Simulation summary

[rev-vdW-DF2] Mo1 S3 Se3 W2 (space group Cm), two-dimensional (2D) nanosheet, number of layers: 1 (remark: doubtful): me* = 0.53 mₑ
[revPBE] tetragonal tungsten disilicide, neutral O at an interstitial site (Oᵢ), -2.4% biaxial strain in the (001) plane, 27-atom supercell: N(E) within ~0.4 eV of EF = 0.203 states/eV per atom
[r2SCAN+rVV10] Ge1 Si1 Ti1(001) surface (space group C2/c), 10.8 Å thin film: workfunction = 4.02 eV
[SevenNet-l3i5+D3(BJ) (machine-learned potential)] rock-salt CsBr (space group Fm-3m), neutral O interstitial, 32-atom cell, Br-rich: ΔEf = 0.98 eV
[r2SCAN] Al4 Ge1 O8 (space group C2/m): unit cell dimension a = 11.71 Å, lattice parameter b = 2.913 Å, lattice parameter c = 9.145 Å, ρ = 3.990 g/cc, average nearest-neighbor distance = 1.794 Å, β (conventional cell) = 124.6 ° [measured: Al4 Ge1 O8 (phase not stated): density = 3.63 g/cm³]
[LDA] HfSe2, neutral Se vacancy in a sheet, 36-atom cell: computed largest energy gap near the Fermi level = 0.772 eV, computed occupied-unoccupied gap = 0.000 eV
[rev-vdW-DF2] Br12 Ir2 Mn1 Ti1 (space group C2): ΔHf = -0.89 eV/atom
[PBEsol] C5 Ge1 Si5 Sn1 (space group Cm), neutral Si vacancy defect (VSi) (site 2 of 5), 36 atoms per supercell (remark: doubtful): N(E) within ~0.4 eV of EF = 0.200 states/eV per atom
[PBE] Ge2 Ni1 Pt1(010) surface (space group P2₁/m), 5.4 Å thin film: workfunction = 4.52 eV
[PBE] tetragonal barium titanate (space group P4mm): unit cell dimension a = 3.996 Å, lattice parameter c = 4.227 Å, ρ = 5.735 g/cc, average nearest-neighbor distance = 2.093 Å, mean bond length at the Ba site for 12-fold coordination = 2.885 Å [measured: a = 4, c = 4.018 Å (diffraction), density = 6.02 g/cm³ (perovskite)]
[PBEsol] As2 Ga1 In1 (space group P3m1): mean atomic volume = 25.5 Å³/atom
[PBEsol] Co4 Ge4 Hf1 Zr1 (space group Cmmm): ΔHf = -0.52 eV/atom
[r2SCAN+rVV10] Al5 W1 (space group P6₃22), neutral Al vacancy defect (VAl) (site 1 of 3), 48 atoms per supercell: N(E) within ~0.4 eV of EF = 0.204 states/eV per atom
[LDA] titanium monoxide(112̄0) surface (space group P6̄m2), 4.2 Å thin film: N(E) within ~0.2 eV of EF = 1.138 states/eV per atom
[PET-OMat-S (machine-learned potential)] Al1 As4 Ga2 In1 (space group Pm), neutral As vacancy defect (VAs) (next to 3 Ga and 1 In), 32-atom supercell, referenced to the pure elements: ΔEf = 2.29 eV
[r2SCAN+rVV10] BiSb3Te6 (space group Cm), neutral Te vacancy (site 5 of 6), 30-atom cell, from the pure elements (remark: doubtful: it includes the strain energy of another functional's geometry): ΔEf = 1.45 eV